PBEsol predicts that Fe3Ga (I4/mmm) has a c13 of 189.2 GPa, a c33 of 229.2 GPa, a c44 of 154.1 GPa, a largest single-site spin moment (m_max) of 2.409 μ_B, a VRH Poisson's ratio of 0.339 and a polycrystalline longitudinal elastic wave velocity vl of 5.904 km/s. Experimentally, Fe3Ga (Fm-3m) has an ordered moment of 1.7 μB (for Fe).